Calculated properties

At the r2SCAN level, a sheet of MoReS2Se2 shows a computed energy band gap of 0.00 eV.
According to optB88-vdW, ordered HfSi<sub>0.5</sub>Ge<sub>0.5</sub> [C2/m] (on the lattice of Ti2SiGe) has a computed energy band gap of 0.00 eV.
According to LAK, KYS2 [R-3m] has a computed energy band gap of 2.97 eV. Measurements on KYS2 (R-3m) find a band gap of 4.01 eV (doped, band edge in photoluminescence excitation).
According to LDA, Ta<sub>2</sub>SbVO<sub>10</sub> [Pm] (at 20 GPa) has a computed energy band gap of 1.04 eV.
At the PBEsol level, MgZn<sub>5</sub>O<sub>6</sub> [P3m1] (+1.5% uniaxial strain along [1-100]) shows a computed energy band gap of 0.91 eV.
At the PBE+D3(BJ) level, wurtzite zinc oxide shows a computed energy band gap of 0.86 eV. In the lab, it shows a band gap of 3.44 eV.
According to r2SCAN, Ba<sub>3</sub>ZrTi<sub>2</sub>Se<sub>9</sub> [P4mm] (-1.2% biaxial strain in the (100) plane) has a computed energy band gap of 0.00 eV.
At the HSE06 level, ordered AlP<sub>0.5</sub>Sb<sub>0.5</sub> [R3m] (-0.8% biaxial strain in the (0001) plane) shows a computed energy band gap of 1.07 eV.
At the PBE level, YGaSc<sub>2</sub>Al<sub>2</sub>N<sub>6</sub> [C2] (at 2 GPa) shows a computed energy band gap of 1.21 eV.
At the LDA level, EuSi<sub>6</sub> [Cmcm] shows a computed energy band gap of 0.00 eV.
According to PBEsol, CuNi<sub>4</sub>FeS<sub>8</sub> [F-43m] (+1% uniaxial strain along [111]) has a computed energy band gap of 0.00 eV.
At the r2SCAN level, CsRbAgBiCl6 [F-43m] shows a computed energy band gap of 2.16 eV.
According to PBEsol, ordered Hf<sub>0.5</sub>Ti<sub>0.5</sub>NbO<sub>4</sub> [Cmm2] (+1.5% biaxial strain in the (010) plane) has a computed energy band gap of 0.00 eV.
According to LDA, hafnium germanate (HfGeO<sub>4</sub>) [P-4m2] has a computed energy band gap of 0.91 eV.
According to PBEsol, Ho3ScN4 [Pm-3m] (remark: not the ground state) has a computed energy band gap of 0.00 eV.
According to GW (G0W0@PBE), ordered Mg<sub>0.75</sub>Zn<sub>0.25</sub>O [R-3m] has a computed energy band gap of 5.84 eV.